First-principles data

Pb3TiO4 (Pm)
functional: r²SCAN+U+rVV10
cell volume per atom: 16.8 Å³/atom

Co₃Se₄(421) (C2/c)
functional: r2SCAN
γ_surf: 0.56 J/m^2

CuMgV2O6 (Pna21)
functional: r²SCAN+U
calculated E_gap: 0.53 eV

Pt₂TeSe₄ (P2₁/m)
functional: r²SCAN+rVV10
net magnetic moment μ: 0.00 μ_B/atom

AlF₃ (R3m)
functional: HSE06
calculated E_gap: 8.52 eV
experiment: AlF3 (R-3c): band gap 11.0 eV (approximate value)

Fe₂AlIrO₆ (Pnnm)
functional: r2SCAN
largest atom-resolved magnetic moment: 3.50 μ_B
saturation magnetic polarisation J_s: 0.00 T
FM stabilisation energy against the most favourable competing order: -344 meV per magnetic atom

CaMn₂O₄ marokite
functional: r²SCAN+U
cell volume per atom: 10.9 Å³/atom
experiment: volume 10.82 Å³/atom (20 K, diffraction)

ordered GaAs₀.₇₅P₀.₂₅ (I4̄2m)
functional: r2SCAN
cell volume per atom: 22.1 Å³/atom

FeMoSi₂N₄F₂ (Cm)
functional: r²SCAN+rVV10
cell volume per atom: 10.7 Å³/atom

In₉B (P3̄m1)
functional: r2SCAN
density: 7.09 g/cm3
cohesive energy: 2.73 eV/atom
electronic DOS g(E_F): 0.40 per eV per atom

Be2SeS (I-42d)
functional: HSE06
calculated E_gap: 3.69 eV

Cr₂GeO₅ (P2₁/c)
functional: r²SCAN+U
density: 5.05 g/cm3
formation energy with respect to competing phases: 2 meV atom⁻¹

Ba₈Sc₂Cr₄Hf₅Ge₂V₂O₂₀ (P4/mmm)
functional: r2SCAN
density: 7.05 g/cm3
formation energy with respect to competing phases: 47 meV atom⁻¹
cohesive energy: 6.21 eV/atom
electronic DOS g(E_F): 0.11 per eV per atom

infinite-layer CaCuO₂
functional: r2SCAN
density: 4.84 g/cm3
formation energy with respect to competing phases: 8 meV atom⁻¹
cohesive energy: 4.92 eV/atom

alpha-quartz-type BPO₄
functional: G₀W₀@r²SCAN
offset of the lowest direct bandgap above the fundamental bandgap in one-shot GW before excitonic corrections: 0.15 eV

CsNi₄As₇(0001) (R3̄), spin-unpolarized
functional: r2SCAN
γ_surf: 0.01 J/m^2

MgSb₂S₄(001) (C2/m)
functional: r²SCAN+rVV10
γ_surf: 0.18 J/m^2

Li₂Ba₂Mn₆P₄OSe₂ (I4/mmm)
functional: r2SCAN
bulk modulus: 59 GPa

BeO (Fm3̄m)
functional: r²SCAN0
calculated min. direct gap: 12.47 eV
density: 3.58 g/cm3
formation energy with respect to competing phases: 506 meV atom⁻¹
experiment: BeO (wurtzite, P63mc): band gap 10.59 eV, density 3.01 g/cm³ (X-ray density)

CuAl3O6 (Cm)
functional: r2SCAN
net magnetic moment μ: 0.00 μ_B/atom

Ti₃Ta₃N₅ (P6₃mc)
functional: r2SCAN
bulk modulus: 305 GPa

Cu5V2O10 (P-3m1)
functional: r²SCAN+U, by a search for non-collinear orders
total magnetic moment allowing for noncollinear order: 0.00 μB per formula unit

InSb (Pmma), start: HSE06
functional: G₀W₀@HSE06 with spin-orbit coupling
classification margin from one-shot GW: 1.68 eV

Ti5Fe3Rh5Sn5 (I-4m2)
functional: LDA
density: 9.01 g/cm3
formation energy with respect to competing phases: 42 meV atom⁻¹
electronic DOS g(E_F): 0.59 per eV per atom

WFeB (Pnma)
functional: r2SCAN
cell volume per atom: 10.5 Å³/atom

BiInS₂ (P2₁/m)
functional: r²SCAN+rVV10
formation energy from the elements: -0.56 eV/atom

B-Ta₂O₅
functional: r²SCAN+rVV10
formation energy from the elements: -3.13 eV/atom
experiment: Ta2O5 (phase not stated): formation enthalpy -2090 kJ/mol (298 K)

Y4MoFe7Si8 (C2)
functional: r2SCAN
shear modulus G: 71 GPa
Young's modulus of elasticity: 179 GPa

ZrMoO₅(010) (C2/c)
functional: r2SCAN
γ_surf: 0.53 J/m^2

La₂NbO₄ (I4̄2m)
functional: r2SCAN
cell volume per atom: 16.5 Å³/atom

YMnC₂ (Pnma)
functional: r2SCAN
formation energy from the elements: -0.12 eV/atom

Sn2V3S6 (R-3)
functional: r2SCAN
net magnetic moment μ: 0.00 μ_B/atom